Q: What does LDA give for a substitutional magnesium impurity at the indium site (Mg_In) (site 2 of 2) in In3BiTe4 (Pmmn) (1-in-12 replacement)?
A: The electronic density of states near the Fermi level (within about 0.4 eV) is 0.427 states/eV per atom.

Task: estimate the WC result for a neutral P vacancy (site 1 of 6) in In3Al5P6Sb2 (Cm) (48-atom cell).
Answer: electronic density of states near the Fermi level (within about 0.4 eV) 0.108 states/eV per atom

Task: estimate the HSE06 result for Fe substituting for Co in CoCrP2 (P21/m) (12.5% Fe).
Answer: electronic density of states near the Fermi level (within about 0.4 eV) 0.346 states/eV per atom

Task: estimate the r2SCAN result for Sc3Ir3Ge2Si (P31m).
Answer: electronic density of states near the Fermi level (within about 0.4 eV) 0.299 states/eV per atom

Task: estimate the PBEsol result for a neutral native silver interstitial (Ag_i) in Au5AgSi (P4/mmm) (simulation box of 28 atoms).
Answer: electronic density of states near the Fermi level (within about 0.4 eV) 0.289 states/eV per atom

Task: estimate the r2SCAN result for V7Cr (I4/mmm).
Answer: electronic density of states near the Fermi level (within about 0.4 eV) 1.479 states/eV per atom

Q: What does PBEsol give for the neutral scandium vacancy (V_Sc) (site 3 of 3) in YSc3C2S2 (P3m1) (simulation box of 32 atoms)?
A: The electronic density of states near the Fermi level (within about 0.4 eV) is 0.353 states/eV per atom.

Task: estimate the r2SCAN result for a substitutional tantalum impurity at the scandium site (Ta_Sc) in ScZnGaAl (Pmmm) (1-in-8 replacement).
Answer: electronic density of states near the Fermi level (within about 0.4 eV) 0.283 states/eV per atom

Q: What does HSE06 give for the neutral carbon vacancy (V_C) (next to 3 Nb and 3 Y) in Y2Nb2C3 (P-1) (simulation box of 35 atoms)?
A: The electronic density of states near the Fermi level (within about 0.4 eV) is 0.362 states/eV per atom.

Task: estimate the v2-sregTM result for TaPt (Pmma).
Answer: electronic density of states near the Fermi level (within about 0.4 eV) 0.557 states/eV per atom

Q: What does LAK give for Y4SiSeS2 (P2/m)?
A: The electronic density of states near the Fermi level (within about 0.4 eV) is 0.319 states/eV per atom.

Task: estimate the LDA result for AlB2-type MnB2.
Answer: electronic density of states near the Fermi level (within about 0.4 eV) 0.295 states/eV per atom and highest spin moment of any atom 2.316 μB
In the lab, MnB2 (P6/mmm) shows an ordered moment of 2.6 μB (for Mn, 77 K).

Task: estimate the AM05 result for Ti2CoCu (Fm-3m).
Answer: electronic density of states near the Fermi level (within about 0.4 eV) 1.222 states/eV per atom

Q: What does HSE06 give for the neutral nitrogen vacancy (V_N) in Ti2SnN (P6_3/mmc) (simulation box of 32 atoms)?
A: The electronic density of states near the Fermi level (within about 0.4 eV) is 0.494 states/eV per atom.

Q: What does r2SCAN+SOC give for a substitutional lead impurity at the silicon site (Pb_Si) in cubic V3Si (dopant: Pb, 25%)?
A: The electronic density of states near the Fermi level (within about 0.4 eV) is 1.049 states/eV per atom.

Q: What does HSE06 give for ScPtGa (P-62m)?
A: The electronic density of states near the Fermi level (within about 0.4 eV) is 0.464 states/eV per atom, the Voigt–Reuss–Hill shear modulus is 52.90 GPa, the isotropic Young's modulus in the Voigt–Reuss–Hill (VRH) scheme is 140.4 GPa, the elastic stiffness coefficient c11 is 228.6 GPa, the elastic stiffness coefficient c12 is 103.3 GPa and the elastic stiffness coefficient c13 is 108.7 GPa.

Q: What does PBEsol give for ZrMn6AlSn5 (P-6m2)?
A: The electronic density of states near the Fermi level (within about 0.4 eV) is 0.627 states/eV per atom, the electron spin polarization in an energy window around EF is 7.85 % and the highest spin moment of any atom is 2.174 μB.

Task: estimate the HSE06 result for a substitutional hafnium impurity at the zirconium site (Hf_Zr) (next to 4 Sc and 8 Zr) in Sc4Zr5 (I4/mmm) (1-in-15 replacement).
Answer: electronic density of states near the Fermi level (within about 0.4 eV) 1.002 states/eV per atom

Q: What does r2SCAN give for a substitutional aluminum impurity at the cobalt site (Al_Co) (next to 4 Co and 8 Ir) in Ir5Co3 (Cmmm) (1-in-12 replacement)?
A: The electronic density of states near the Fermi level (within about 0.4 eV) is 1.074 states/eV per atom, the electron spin polarization in an energy window around EF is -11.44 %, the total magnetic moment per cell is 27.09 μB and the highest spin moment of any atom is 2.041 μB.

Task: estimate the HSE12s result for Ti2CSn (C2/m).
Answer: electronic density of states near the Fermi level (within about 0.4 eV) 0.484 states/eV per atom, Voigt–Reuss–Hill shear modulus 70.12 GPa, isotropic Young's modulus in the Voigt–Reuss–Hill (VRH) scheme 181.7 GPa, VRH Poisson's ratio 0.295, longitudinal wave velocity of the polycrystalline aggregate 6.163 km/s and S-wave velocity of the polycrystalline material 3.321 km/s
In experiments on Ti2CSn (P63/mmc), the shear modulus is 83.9 GPa, the Young's modulus is 207.4 GPa and the Poisson's ratio is 0.24.

Q: What does PBEsol give for MnPt3Al2 (P4/mmm)?
A: The electronic density of states near the Fermi level (within about 0.4 eV) is 0.325 states/eV per atom and the highest spin moment of any atom is 3.700 μB.

Q: What does PBEsol give for Sr2ZrTaO6 (P-1)?
A: The electronic density of states near the Fermi level (within about 0.4 eV) is 0.219 states/eV per atom.

Q: What does PBEsol give for the neutral zinc vacancy (V_Zn) in Ni6Zn2C (Fm-3m) (simulation box of 36 atoms)?
A: The electronic density of states near the Fermi level (within about 0.4 eV) is 0.851 states/eV per atom.

Task: estimate the AM05 result for Pb substituting for Pt in Y8Pt3PSe4 (R-3m) (1 in 6).
Answer: electronic density of states near the Fermi level (within about 0.4 eV) 0.594 states/eV per atom

Task: estimate the r2SCAN+rVV10+SOC result for the neutral molybdenum vacancy (V_Mo) (site 3 of 3) in NbMo5PtAg (Pmm2) (simulation box of 32 atoms).
Answer: electronic density of states near the Fermi level (within about 0.4 eV) 0.913 states/eV per atom

Q: What does r2SCAN+rVV10 give for Ca3Pt4Si2 (C2/m)?
A: The electronic density of states near the Fermi level (within about 0.4 eV) is 0.453 states/eV per atom.

Q: What does LAK give for a substitutional bismuth impurity at the antimony site (Bi_Sb) in La5Sb3 (P6_3/mcm) (1-in-12 replacement)?
A: The electronic density of states near the Fermi level (within about 0.4 eV) is 0.931 states/eV per atom.

Task: estimate the r2SCAN+rVV10 result for a substitutional silicon impurity at the germanium site (Si_Ge) in YNi2GeP (I4mm) (1-in-5 replacement).
Answer: electronic density of states near the Fermi level (within about 0.4 eV) 0.480 states/eV per atom

Task: estimate the HSE06 result for a substitutional indium impurity at the aluminum site (In_Al) (site 1 of 4) in AgAl7 (R-3m) (1-in-28 replacement).
Answer: electronic density of states near the Fermi level (within about 0.4 eV) 0.320 states/eV per atom

Task: estimate the MGGAC result for a neutral gallium antisite on the iron site (Ga_Fe) in YFe2Ga2C (P4/mmm) (simulation box of 24 atoms) (remark: doubtful: a missing or small moment may come from starting with too little spin, or none).
Answer: electronic density of states near the Fermi level (within about 0.4 eV) 0.448 states/eV per atom

Task: estimate the HSE12 result for the neutral silver vacancy (V_Ag) (site 1 of 3) in Ag6Zn6Sn (C2/m) (simulation box of 26 atoms).
Answer: electronic density of states near the Fermi level (within about 0.4 eV) 0.229 states/eV per atom

Task: estimate the rVV10 result for a substitutional selenium impurity at the tellurium site (Se_Te) in Hf3S5Te (P3m1) (1-in-4 replacement) (remark: doubtful).
Answer: electronic density of states near the Fermi level (within about 0.4 eV) 0.193 states/eV per atom